DFT results

intermetallic MoAl₅ (space group P6₃22); r2SCAN+rVV10; ΔE_f: -0.27 eV atom⁻¹
Cd₃Mg₂Te₅ (cadmium magnesium telluride) (space group R3m); r2SCAN; ΔE_f: -0.76 eV atom⁻¹
Ga₄SbAs₃ (space group P6₃mc); SCAN (remark: doubtful: it includes the strain energy of another functional's geometry); ΔE_f: -0.29 eV atom⁻¹
In₃Ga₄Sb₄As₃ (space group R3m); SevenNet-l3i5 (machine-learned potential); ΔE_f: -0.16 eV atom⁻¹
Mn₂Al₂Si (manganese aluminum silicide) (space group P3̄m1); HSE06 (remark: doubtful); ΔE_f: 0.03 eV atom⁻¹
NbSBr2 (space group C2); MACE-MPA-0+D3(BJ) (machine-learned potential); ΔE_f: -1.02 eV atom⁻¹
CdZn₂SeTe₂ (space group P3m1); PBEsol; ΔE_f: -0.42 eV atom⁻¹
AuI (gold iodide) (space group Cmcm); RPA@r2SCAN; ΔE_f: -0.11 eV atom⁻¹ [lab value: AuI (P42/ncm): formation enthalpy 0 eV/atom (powder, 298.15 K, evaluated thermochemical table)]
MgBe₃Te₄ (magnesium beryllium telluride) (space group P4̄3m); r2SCAN; ΔE_f: -0.55 eV atom⁻¹
PdPt2PTe (space group P21/m); PET-OMat-S (machine-learned potential); ΔE_f: -0.31 eV atom⁻¹
intermetallic Cu₄Zn₅ (space group I4/mmm); SOGGA (remark: doubtful: it includes the strain energy of another functional's geometry); ΔE_f: -0.08 eV atom⁻¹
ZnHfO₃ (zinc hafnium oxide) (space group R3̄); HSE06 (remark: doubtful: it includes the strain energy of another functional's geometry); ΔE_f: -2.77 eV atom⁻¹
Mn2CrSi (space group I4/mmm); RPA@PBEsol (remark: doubtful: it includes the strain energy of another functional's geometry); ΔE_f: -0.17 eV atom⁻¹
CrSi₂ (chromium silicide) (space group P4/mmm); HSE06 (remark: not the ground state; doubtful: it includes the strain energy of another functional's geometry); ΔE_f: 0.01 eV atom⁻¹ [lab value: CrSi2 (P6222): formation enthalpy -23.1 kcal/mol, or -0.334 eV/atom (298 K)]
Ga₃TeSe₂ (space group C2/m); rev-vdW-DF2; ΔE_f: -0.47 eV atom⁻¹
Cr₇Si (chromium silicide) (space group Pm3̄); r2SCAN; ΔE_f: 0.15 eV atom⁻¹
Mg₃HgZnS₅ (magnesium mercury zinc sulfide) (space group R3m); HSE06; ΔE_f: -1.14 eV atom⁻¹
WC-type MoC; r2SCAN; ΔE_f: -0.21 eV atom⁻¹ [lab value: formation enthalpy -8.4 kJ/mol (simple hexagonal, 298 K)]
Nb₄V₄Ru₄Al₃Ga (space group P4̄3m); PBEsol; ΔE_f: -0.32 eV atom⁻¹
Hf₃TiRh₄As₄ (hafnium titanium rhodium arsenide) (space group Pm); r2SCAN; ΔE_f: -1.03 eV atom⁻¹
intermetallic LaFeGa₅ (space group P4/mmm); PET-OMat-S (machine-learned potential) (remark: not the ground state); ΔE_f: -0.37 eV atom⁻¹
intermetallic AuCu₇ (space group Fm3̄m); PBEsol; ΔE_f: 0.00 eV atom⁻¹
intermetallic CaTiIrAl (space group P4₂22); PBEsol; ΔE_f: -0.32 eV atom⁻¹
intermetallic CaPdGa₄ (space group Cmcm); PET-OMat-S (machine-learned potential); ΔE_f: -0.50 eV atom⁻¹